According to r²SCAN, NbMoWPt2Si6 (space group P1) (P1 order with 0% unlike pairs) has a volume per atom of 14.5 Å^3/atom.
At the PET-OMat-S+D3(BJ) (machine-learned potential) level, PbGe3O8 (space group C2/m) (-0.8% uniaxial strain along [010]) shows a strain energy of 0.712 meV per atom and a uniaxial stress (+ tensile, − compressive) of -2.546 GPa.
At the PBEsol+D3 level, Ga2HgTe2Se2 (space group P1) (remark: doubtful: it includes the strain energy of another functional's geometry) shows a formation energy of -0.36 eV per atom.
According to PBEsol, AgCrNb2 (space group P4/mmm) has a frequency of the lowest Γ-point optical mode (negative values denote imaginary frequencies) of 77.19 cm⁻¹.
According to optPBE-vdW, In4Cu4Pb3Mg3 (space group C2/m) (75% unlike-species pairs, C2/m ordering) (remark: doubtful: it includes the strain energy of another functional's geometry) has a ΔE relative to the C2/m ordered structure (100% unlike pairs) of 3.917 meV per atom.
At the PBEsol+SOC level, V7CaO12 (space group Im-3) shows a total magnetic moment per atom of 0.65 μ_B/atom.
At the mTASK level, TlZnN3O6 (space group R3) (with the lattice vectors of CdTlN3O6) (remark: doubtful) shows a conduction-band effective mass of 5.04 m₀.
At the SevenNet-l3i5+D3(BJ) (machine-learned potential) level, CO2 (space group C2/c) (3 GPa) shows a volume per atom of 11.9 Å^3/atom. Experiment gives CO2 (Pa-3) at ambient pressure a volume of 14.82 Å³/atom (150 K, diffraction).
At the HSE06 level, BaTiS4 (space group C2/c) shows a theoretical minimum vertical band gap of 2.496 eV.
At the MVS level, Mn3Si (space group Fm-3m) (+1% biaxial strain in the (001) plane, other dimensions held) shows an electronic density of states near the Fermi level (within about 0.2 eV) of 0.670 states/eV per atom, a ⟨v_F⟩ of 2.012 10⁵ m/s, a near-E_F spin polarization of 53.49 % and a largest local magnetic moment (spin contribution) of 2.710 Bohr magnetons. As measured, unstrained Mn3Si (DO3, Fm-3m) has an ordered moment of 0.19 μB (for Mn, A,C site).
At the PBEsol level, MgSnPAs (space group I212121) shows a harmonic average of the effective mass of holes over crystal directions of 0.196 m₀.
At the LDA level, Pb2CaTe3 (space group Immm) shows a conduction-band effective mass of 0.16 m₀.
At the PET-OMat-S (machine-learned potential) level, Rh5Cr (space group P4/mmm) (uniaxially strained by +2.4% along [100]) shows a strain energy of 8.655 meV per atom and a uniaxial stress (+ tensile, − compressive) of 8.176 GPa.
According to r2SCAN+rVV10, Cr4WTa5 (space group P4/mmm) has a volume per atom of 15.0 Å^3/atom.
At the PBEsol level, Pb4Pd7NiHf4 (space group P-43m) shows a theoretical VBM–CBM gap of 0.00 eV.
At the PET-OMat-S (machine-learned potential) level, NiMn4Nb5 (space group P4/mmm) shows a polycrystalline shear modulus in the Voigt-Reuss-Hill approximation of 64.10 GPa, a polycrystalline Young's modulus (Hill) of 173.6 GPa, an elastic constant C11 of 325.1 GPa, an elastic constant C12 of 122.7 GPa, an elastic constant C13 of 151.0 GPa and an elastic constant C33 of 280.7 GPa.